Calculated properties

compound; space group; lab value; method; mean atomic volume [Å³ per atom]
CdS; P42/mnm; CdS (F-43m): volume = 24.81 Å³/atom (diffraction); DFT-r2SCAN; 26.7
KAgCl2 (potassium silver chloride); R-3m; -; DFT-HSE06; 38.8